Simulation summary

With DFT (PBE), we obtain for trigonal TaNbC (P$\bar{3}$m1) (remark: doubtful) an elastic stiffness constant C$_{44}$ of 91.71 GPa, an isotropic Poisson ratio (VRH) of 0.317, a longitudinal sound velocity v$_{l}$ (polycrystalline) of 5.763 km/s, a polycrystalline transverse sound velocity of 2.986 km/s and an elastic Debye temperature θ$_{D}$ of 412.1 K.
Calculations on monoclinic ordered PbGe$_{0.5}$Si$_{0.5}$ (C2/m) with PET-OMAD-S (machine-learned potential) (remark: without LO-TO splitting) yield a highest Γ-point phonon frequency of 405 cm-1.
Calculations on Ni2AgGe (Fm-3m) with RPBE yield a heat of formation of 0.03 eV per atom.
Calculations on Ag14Fe2O9 (P-3) with PBE+U yield a maximum site-projected spin moment of 4.160 Bohr magnetons.
With r2SCAN meta-GGA, we obtain for Mn6SnGeC2 (P4/mmm) (remark: doubtful: it includes the strain energy of another functional's geometry) a heat of formation of 0.05 eV per atom.
With PET-OMAD-S (machine-learned potential), we obtain for trigonal ZnCdSeTe (P3m1) (+2% biaxial strain parallel to (11$\bar{2}$0)) a cell volume per atom of 28.7 A^3/atom.
Calculations on tetragonal HgBa$_{2}$FeO$_{4}$ (P4/mmm) with DFT (PBEsol) yield a net magnetic moment μ of 0.41 μ_B/atom.
Calculations on tetragonal ordered Ga$_{0.2}$Sc$_{0.8}$N (I4/m) (lattice parameters set to InSc$_{4}$N$_{5}$ values) with HSE03 yield a theoretical minimum vertical band gap of 2.271 eV.
Calculations on tetragonal LiAuO (I4/mmm) with MACE-MPA-0+D3(BJ) (machine-learned potential) yield a cell volume per atom of 13.1 A^3/atom.
Calculations on Ba2ZrTiO6 (P4/mmm) with HSE06 hybrid DFT yield a theoretical E$_{g}$ of 3.72 eV. When Ba2ZrTiO6 (alloy, Pm-3m) is measured, the band gap is 3.3 eV (diffuse reflectance).
Calculations on trigonal Ga$_{3}$PNSb (P3m1) with DFT (PBEsol) yield a crystal density of 5.317 g/cm^3, an average nearest-neighbour interatomic distance of 2.212 Å, a unit-cell parameter a of 3.755 Å, a length of lattice vector c of 9.613 Å and an average of the 4 shortest interatomic distances from the N site of 2.146 Å.
Calculations on trigonal GeSi$_{5}$ (P3m1) (at 2 gigapascals) with DFT (PBE) (remark: without LO-TO splitting) yield a highest Γ-point phonon frequency of 504 cm-1.